Simulation summary

Within optB88-vdW, Ga substituting for Sn in Pd2AuSnSb (P3m1) (1 in 6) (remark: doubtful: it includes the strain energy of another functional's geometry) is found to have a substitution energy of -0.7 eV. Within r²SCAN+rVV10, the point defect Nb_{Te} in MnSc₂TeO₈ (Cmmm) (site fraction 1/4) is found to have a calculated largest energy gap near the Fermi level of 1.113 eV and a calculated ε(lowest unoccupied) − ε(highest occupied) of 0.000 eV. Experiment gives NbBiBa2O6 (double perovskite, R-3) a smallest direct gap of 3.24 eV (film, UV-vis transmission and reflection). NbBiBa₂O₆ (010) (C2/m) (6.0 Å thick) was studied in HSE06 hybrid DFT, where its calculated lowest direct bandgap equals 4.334 eV. ordered InP₀.₆Sb₀.₄ (C2) was studied in r²SCAN+D3(BJ) (remark: doubtful: it includes the strain energy of another functional's geometry), where its E_f equals -0.3 eV atom⁻¹. Within r²SCAN+SOC, Ga₂ZnPdLa (100) (I-4m2) (6.5 Å thick) is found to have a density of states N(E) averaged over approximately EF ± 0.2 eV of 0.640 states/eV per atom. Cu3Au-type Pd₃Mn (111) (4.4 Å thick) was studied in r2SCAN meta-GGA (remark: doubtful: it includes the strain energy of another functional's geometry), where its surface formation energy equals 1.5 J m-2. The (100) surface of IrPt (P4/nmm) (5.5 Å film) was studied in HSE06 hybrid DFT, where its density of states N(E) averaged over approximately EF ± 0.2 eV equals 0.725 states/eV per atom. InNiLa₃SbS₆ (P1) (middle dopant pair) was studied in HSE06 hybrid DFT (remark: not the ground state), where its calculated largest energy gap near the Fermi level equals 1.184 eV, its calculated ε(lowest unoccupied) − ε(highest occupied) equals 1.184 eV, its cell spin magnetic moment equals 4 μB and its maximum site-projected spin moment equals 1.516 μB. The (010) surface of TcP3 (Pnma) (6.1 Å film) was studied in DFT-LDA (remark: doubtful: it includes the strain energy of another functional's geometry), where its surface formation energy equals 1.9 J m-2. Within DFT (PBEsol), Re₆Ta₅Si (Cmmm) is found to have a V/N of 16 Å³ per atom. A two-dimensional structure of TaSn₂TiS₈ (P2/m) (number of layers: 2) was studied in rVV10 (remark: doubtful: the cells may differ in a second way, such as a distortion that only some of them made, so their differences needn't come from the stated change), where its energy of cleavage equals 0.4 J m-2. Within DFT (PBEsol), Sr2ZnPBi (P21/m) is found to have an arithmetic mean of the Voigt and Reuss shear moduli of 19.36 GPa, a Hill Young's modulus EH of 48.91 GPa, a Poisson's ratio νH in the Hill approximation of 0.263, a longitudinal wave velocity of the polycrystalline aggregate of 3.362 km s⁻¹ and a polycrystalline shear wave velocity of 1.906 km s⁻¹. Within r²SCAN+rVV10, honeycomb layered Na₃SbCo₂O₆ (010) (9.1 Å thick) is found to have a conduction band minimum below the vacuum level of 2.6 eV. Within MGGAC, Nb substituting for Mo in VMo2CrN4 (P-6m2) (1 in 8) is found to have a density of states N(E) averaged over approximately EF ± 0.4 eV of 0.475 states/eV per atom. LiNaTeF₆ (P312) was studied in WC, where its orientationally averaged effective hole mass (harmonic average) equals 1.998 m_0 and its Γ-point frequency of the computational cell's topmost phonon branch equals 483.7 cm-1. ScGeSb (P4/nmm) was studied in SCAN (remark: doubtful), where its density of states N(E) averaged over approximately EF ± 0.4 eV equals 0.628 states/eV per atom.